First-principles data

Compound & Symmetry & Case & Theory & Remark & Magnetic moment per atom [μ_B/atom] & lab value \\
\hline
TaVO4 & Cmmm & -0.8% biaxial strain in the (001) plane & PBE & - & 0.33 & - \\
MnFe2Si & Fm-3m & - & r2SCAN & - & 1.58 & saturation moment per atom = 0.55 μB (polycrystal, 3 K, vibrating sample magnetometry) \\
GdCoNi4 & Cmmm & +0.5% uniaxial strain along [100] & WC & - & 1.61 & - \\
rubidium tetrafluoroferrate(III) (RbFeF$_{4}$) & #123 & +3% (001) biaxial strain & PBEsol+U & - & 0.00 & - \\
ilmenite-type manganese metastannate & - & +3% biaxial (0001) strain at constant perpendicular cell length & HSE06 & - & 0.00 & - \\
cubic SRO & - & - & PBE & - & 0.36 & SrRuO3 (GdFeO3-type orthorhombic perovskite, Pnma): saturation moment per atom = 0.32 μB (approximate) \\
tetrataenite (NiFe) & - & +1.5% uniaxial deformation along [100], cell otherwise fixed & LDA (VWN) & - & 1.55 & unstrained NiFe (alloy, Fm-3m): saturation moment per atom = 1.64 μB (magnetic induction) \\
VSSe & #164 & - & vdW-DF-cx & - & 0.20 & - \\
CuH$_{4}$CoO$_{4}$ & #2 & +1.6% uniaxial deformation along [100] & LDA & - & 0.30 & - \\
PbFeCO2 & P4/mmm & - & LAK & - & 0.38 & - \\
ordered Ni$_{3}$Ga$_{0.5}$Al$_{0.5}$ & #123 & +3% (001) biaxial strain & PBEsol & - & 0.16 & - \\
CoPt & #51 & - & PBEsol & - & 1.14 & CoPt (L1_0, P4/mmm): saturation moment per atom = 0.95 μB (sample only partially ordered, neutron diffraction) \\
Ba$_{2}$Y$_{2}$Mn$_{4}$O$_{11}$ & #65 & - & r2SCAN & - & 0.84 & - \\
MnO2 & P42nm & at 4 GPa & LDA & - & 0.00 & - \\
ordered CeAlGe$_{0.5}$Si$_{0.5}$ & #44 & +2% uniaxial deformation along [001] & PBE & - & 0.31 & - \\
MnFeCo & #107 & - & PBEsol & doubtful & 0.42 & - \\